Calculated properties

Calculations on the (010) surface plane of Zn2Cd3S2Se3 (Cm) (4.2 Å thin film) with PBE yield a calculated smallest direct gap of 2.137 eV. Calculations on the (101) surface plane of NiZr2 (I4/mcm) (4.0 Å thin film) with PET-OMat-S (machine-learned potential) yield a specific surface energy of 1.64 J m⁻². With MACE-MPA-0 (machine-learned potential), we obtain for the (010) surface plane of HfTiCrN3 (Imm2) (4.3 Å thin film) a specific surface energy of 1.25 J m⁻². Calculations on the (010) surface of HfTiO4 (P21/m) (7.7 Å film) with PBE yield an E_vac − E_CBM of 3.53 eV. Calculations on NiNbSi (F-43m) with rVV10 (remark: doubtful) yield a D(E) averaged from about 0.4 eV below to about 0.4 eV above E_F of 0.837 states/eV per atom. With PBEsol, we obtain for the (110) surface of L10 NiFe (P4/mmm) (10.5 Å film) a D(E) averaged from about 0.2 eV below to about 0.2 eV above E_F of 0.868 states/eV per atom, a spin polarization near the Fermi level of -61.31 % and a largest atomic spin magnetic moment of 2.922 μB. Calculations on the (100) surface of rutile VO2 (P42/mnm) (6.8 Å film) with vdW-DF2 yield a net spin moment of 0.33 Bohr magnetons per atom. Calculations on I substituting for S in Bi3Te2S (P-3m1) (1 in 6) with PBE+D3(BJ) yield a ΔE_sub of 0.07 eV. Calculations on a sheet of InSbSeTe2 (R3m) (2 layers) with PBEsol+D3(BJ) (remark: doubtful) yield an E_vac − E_F of 5.43 eV. With r2SCAN0, we obtain for a neutral Hf vacancy (site 2 of 2) in SnGeHf2O8 (Cmm2) (24-atom cell) a calculated E_LUMO − E_HOMO of 0.000 eV, a total spin moment per cell of 2 μB and a largest atomic spin magnetic moment of 0.747 μB. With HSE06@PBE, we obtain for a two-dimensional structure of CdI2-type MgCl2 (4-layer slab) an ionisation energy of 9.03 eV. With PBEsol, we obtain for SnZnTe3 (R3m) a mean atomic volume of 27.1 Å^3/atom. With HSE06@PBE, we obtain for the (11-20) surface plane of ordered K2Se0.5Te0.5 (R-3m) (8.3 Å thin film) a calculated smallest direct gap of 2.396 eV. Calculations on O-site P (P_O) (next to 1 Si) in Sn2HfSiO8 (Cmmm) (1/16 substitution) with PBEsol yield a lattice constant a of 6.696 Å, a b-axis length of 6.505 Å, a length of lattice vector c of 6.338 Å, an avg. dopant–NN distance of 2.263 Å and a relative change in volume per atom of 3.892 %. With r2SCAN, we obtain for the (100) surface plane of ordered Si1.5Ge0.5C (Imm2) (6.4 Å thin film) an ionisation energy of 5.32 eV. With PET-MAD-S 1.6 (machine-learned potential), we obtain for the (11-20) surface plane of AlGa2As2Sb (P3m1) (10.4 Å thin film) a specific surface energy of 0.65 J m⁻². With PBE+D3, we obtain for a neutral Ge vacancy (site 1 of 2) in CuGaGe2O6 (R3) (40-atom cell, from the pure elements) (remark: doubtful: it includes the strain energy of another functional's geometry) an E_f of 1.46 eV. Calculations on Ti3TaNb2C6 (P2/m) with AM05 yield a D(E) averaged from about 0.4 eV below to about 0.4 eV above E_F of 0.302 states/eV per atom. With PBEsol, we obtain for Bi2Pt2HfBa (R3m) a mean atomic volume of 27.0 Å^3/atom. Calculations on the (010) surface plane of orthorhombic PbCsBr3 (Pnma) (4.5 Å thin film) with PBEsol yield an average nearest-neighbor distance of 2.914 Å, a z_max − z_min of the slab's atomic positions of 5.145 Å and a shortest interatomic distance d_min of 2.729 Å. Calculations on NbW2Si6 (C2/m) with PBE yield a D(E) averaged from about 0.2 eV below to about 0.2 eV above E_F of 0.256 states/eV per atom. With HSE03, we obtain for the (11-20) surface plane of ordered PbS0.5Se0.5 (R-3m) (4.3 Å thin film) a calculated band gap of 2.13 eV. Experimentally, bulk PbS0.5Se0.5 (alloy, Fm-3m) has a band gap of 0.33 eV (300 K). Calculations on the (010) surface plane of Sc3Li2NaN3Cl3 (Cm) (15.0 Å thin film) with r2SCAN yield a specific surface energy of 1.06 J m⁻². Calculations on Al2O3 (R3m) with r2SCAN yield a calculated largest spacing between adjacent energy levels near the Fermi level of 5.084 eV and a calculated E_LUMO − E_HOMO of 5.084 eV. Experimentally, Al2O3 (α, R-3c) has a band gap of 8.8 eV (300 K).